{"formula": "Ba₄CuAu₃", "sg": "Pmm2, orthorhombic", "xc": "r2SCAN meta-GGA", "bulk modulus K [GPa]": 29}
{"formula": "Sc₆FeTe₂", "sg": "P6̄2m, hexagonal", "xc": "r2SCAN meta-GGA", "bulk modulus K [GPa]": 70}
{"formula": "ScNi₆Ge₄", "sg": "P6̄m2, hexagonal", "xc": "r2SCAN meta-GGA", "bulk modulus K [GPa]": 169}
{"formula": "BaAl2Se4", "sg": "P4/nbm", "xc": "r2SCAN+rVV10", "bulk modulus K [GPa]": 33}
{"formula": "La₂YP₃", "sg": "P3̄m1, trigonal", "xc": "r2SCAN+rVV10", "bulk modulus K [GPa]": 82}
{"formula": "Cu₂NiF₆", "sg": "C2/m, monoclinic", "xc": "r2SCAN+U", "bulk modulus K [GPa]": 95}
{"formula": "La₆Zn₅Ge", "sg": "Cmmm, orthorhombic", "xc": "r2SCAN meta-GGA", "bulk modulus K [GPa]": 52}
{"formula": "HfTa₁₄Nb", "sg": "Cmmm, orthorhombic", "xc": "r2SCAN meta-GGA", "bulk modulus K [GPa]": 193}
{"formula": "ReO3-type scandium fluoride", "xc": "r2SCAN meta-GGA", "bulk modulus K [GPa]": 99, "measured": "bulk modulus 60 GPa (powder, high-pressure diffraction in silicone oil)"}
{"formula": "NbCoPt2", "sg": "Pmmn", "xc": "r2SCAN meta-GGA", "bulk modulus K [GPa]": 243}
{"formula": "Ba(AsF₆)₂ (barium hexafluoroarsenate)", "sg": "P1̄, triclinic", "xc": "r2SCAN+rVV10", "bulk modulus K [GPa]": 25}
{"formula": "BaZrO₃ (barium zirconate)", "sg": "I4/mcm, tetragonal", "xc": "r2SCAN meta-GGA", "bulk modulus K [GPa]": 160}
{"formula": "Ca₂Ni₂Zn₃", "sg": "C2/m, monoclinic", "xc": "r2SCAN meta-GGA", "bulk modulus K [GPa]": 66}
{"formula": "Zr₅CuZn₄", "sg": "P4/mmm, tetragonal", "xc": "r2SCAN meta-GGA", "bulk modulus K [GPa]": 116}
{"formula": "VCrGeC", "sg": "P3̄m1, trigonal", "xc": "r2SCAN meta-GGA", "bulk modulus K [GPa]": 172}
{"formula": "Sr₂Rh₃Sn", "sg": "R3̄m, rhombohedral", "xc": "r2SCAN meta-GGA", "bulk modulus K [GPa]": 100}